{"formula": "VP2O7", "sg": "P21", "case": "-2.4% biaxial strain in the (100) plane", "xc": "DFT-PBE", "magnetic moment [μB/atom]": 0.10}
{"formula": "Mn₂Ni₃Rh₃", "sg": "P4̄m2", "xc": "MACE-MPA-0 (machine-learned potential)", "elastic constant C44 [GPa]": 123.5, "Poisson's ratio (Hill average)": 0.282, "longitudinal speed of sound in a polycrystal [km/s]": 5.827, "transverse speed of sound in a polycrystal [km/s]": 3.213, "elastic Debye temperature [K]": 454.8}
{"formula": "GeSi3O8", "sg": "C2", "case": "+2% biaxial strain in the (100) plane, other dimensions held", "xc": "HSE06@PBE", "calculated band gap [eV]": 6.91}
{"formula": "BInN₆Sc₄", "sg": "Cm", "xc": "vdW-DF-cx", "calculated band gap [eV]": 1.22}
{"formula": "C₂SiSn", "sg": "P6̄m2", "xc": "r2SCAN+rVV10", "volume [Å³/atom]": 17.0}
{"formula": "cassiterite (O₂Sn)", "case": "biaxial ε∥ = -1.5%, (001) plane", "xc": "PET-OMat-S (machine-learned potential)", "energy relative to the unstrained cell [meV/atom]": 4.747, "mean in-plane stress, positive in tension [GPa]": -4.104}
{"formula": "Cd₄HgS₂Te₃", "sg": "Cm", "xc": "MACE-MPA-0 (machine-learned potential)", "lowest optical phonon at the zone centre (negative if imaginary) [cm⁻¹]": 19.37}
{"formula": "HfTe₄W", "case": "two-dimensional (2D) nanosheet", "xc": "DFT-PBE", "remark": "doubtful", "work function [eV]": 4.90}
{"formula": "Co₃GeIrSi₃", "sg": "R3", "xc": "DFT-PBEsol", "elastic constant C44 [GPa]": 98.40, "Poisson's ratio (Hill average)": 0.316, "longitudinal speed of sound in a polycrystal [km/s]": 6.240, "transverse speed of sound in a polycrystal [km/s]": 3.239, "elastic Debye temperature [K]": 476.4}
{"formula": "CN₂Nb₂Ti", "sg": "Imm2", "case": "uniaxial [001] strain of +1.5%", "xc": "DFT-PBEsol", "lattice constant a [Å]": 3.048, "lattice constant b [Å]": 4.328, "lattice constant c [Å]": 9.439, "density [g/cm³]": 7.301, "mean distance to the nearest neighbour [Å]": 2.144, "shortest distance from Nb to its first shell of neighbours [Å]": 2.165}
{"formula": "Heusler Co₂SnZr", "xc": "vdW-DF-C09", "volume [Å³/atom]": 15.0, "experiment": "volume = 15.13 Å³/atom (diffraction)"}
{"formula": "MgO₆Zn₅", "sg": "P3m1", "xc": "DFT-PBEsol", "remark": "doubtful: the differences between the cells may be largely numerical noise or rounding", "electron effective mass [m_e]": 0.18}
{"formula": "La₄O₄SSe", "sg": "P2/m", "xc": "SevenNet-0 (machine-learned potential)", "bulk modulus [GPa]": 88}
{"formula": "GaInSb₂", "sg": "P3m1", "case": "shear strain of +4.5% between the [112̄0] and [11̄00] directions", "xc": "DFT (LDA)", "calculated band gap [eV]": 0.00, "experiment": "unstrained Ga0.5In0.5Sb (alloy, F-43m): band gap = 0.43 eV"}
{"formula": "InB6N7", "sg": "Fmm2", "xc": "PBE+D3(BJ)", "lattice constant a [Å]": 6.493, "lattice constant b [Å]": 18.81, "lattice constant c [Å]": 4.534, "density [g/cm³]": 3.332, "mean distance to the nearest neighbour [Å]": 1.482}
{"formula": "CsB2VO6", "sg": "Pmn21", "xc": "DFT-r2SCAN", "largest spin moment on one atom [μB]": 0.000}
{"formula": "GeSi3C6", "sg": "Cm", "case": "-2.4% biaxial strain in the (010) plane", "xc": "CHGNet 0.3.0 (machine-learned potential)", "remark": "doubtful: it relaxed to a cell whose proportions differ from the given one's by over 8%", "energy relative to the unstrained cell [meV/atom]": 17.14, "mean in-plane stress, positive in tension [GPa]": -12.19}
{"formula": "Al₄Ir₃Rh", "sg": "Im3̄m", "xc": "DFT-PBE", "remark": "doubtful", "density of states within about 0.2 eV of the Fermi level [states/eV per atom]": 0.277}
{"formula": "MoO₃", "sg": "Pna2₁", "case": "shear strain of +2.25% between the [001] and [010] directions", "xc": "DFT (LDA)", "mean distance to the nearest neighbour [Å]": 1.770, "shortest distance from Mo to its first shell of neighbours [Å]": 1.742, "longest distance from Mo to its first shell of neighbours [Å]": 2.142}
{"formula": "ZrTi5N6", "sg": "C2/m", "case": "-1% biaxial strain in the (001) plane", "xc": "LAK", "density of states within about 0.4 eV of the Fermi level [states/eV per atom]": 0.404}
{"formula": "AgCu₂Sb", "sg": "P3m1", "case": "uniaxial [112̄0] strain of -1.5%", "xc": "DFT-PBE", "mean transverse strain [%]": 0.736}
{"formula": "AlGa₂N₄Sc", "sg": "Pm", "xc": "PET-OMat-S (machine-learned potential)", "volume [Å³/atom]": 12.2}
{"formula": "Rb₄S₄V", "sg": "P4̄3m", "xc": "DFT-r2SCAN", "magnetic moment [μB/atom]": 0.11}
{"formula": "Ge₃N₈Si₃", "sg": "C2", "xc": "DFT-PBEsol", "volume [Å³/atom]": 10.4}
{"formula": "NaFeSn2O6", "sg": "C2/c", "case": "no spin", "xc": "PW91+U", "remark": "doubtful: it includes the strain energy of another functional's geometry", "energy relative to the ferromagnetic start [meV per Fe atom]": 2429}
{"formula": "Bi₂SnTe₄", "sg": "I4̄m2", "case": "uniaxial [001] strain of +1%", "xc": "DFT-PBE", "volume [Å³/atom]": 36.2}
{"formula": "GaGe", "sg": "F4̄3m", "xc": "DFT (LDA)", "density of states within about 0.2 eV of the Fermi level [states/eV per atom]": 0.563, "mean Fermi velocity [10⁵ m/s]": 7.793, "elastic constant C11 [GPa]": 60.43, "elastic constant C12 [GPa]": 61.86, "elastic constant C44 [GPa]": 3.32}
{"formula": "Co₉Rh", "sg": "Amm2", "xc": "PET-OMat-S (machine-learned potential)", "shear modulus (Hill average) [GPa]": 88.88, "Young's modulus (Hill average) [GPa]": 222.4, "Poisson's ratio (Hill average)": 0.251, "longitudinal speed of sound in a polycrystal [km/s]": 5.341, "transverse speed of sound in a polycrystal [km/s]": 3.079, "elastic Debye temperature [K]": 454.7}
{"formula": "rocksalt ClLi", "sg": "Fm3̄m", "case": "biaxial ε∥ = -1%, (001) plane", "xc": "PBE+D4", "lowest optical phonon at the zone centre (negative if imaginary) [cm⁻¹]": 174.2}
{"formula": "Al₅Mg₃", "sg": "P2/m", "xc": "DFT-PBEsol", "remark": "doubtful", "density of states within about 0.2 eV of the Fermi level [states/eV per atom]": 0.389}
{"formula": "Ge₃O₈Si", "sg": "C2", "xc": "DFT-PBE", "hole mass (harmonic mean over directions) [m_e]": 2.946}
{"formula": "BiCuO₂", "sg": "P4mm", "xc": "PBE+U", "calculated band gap [eV]": 0.00}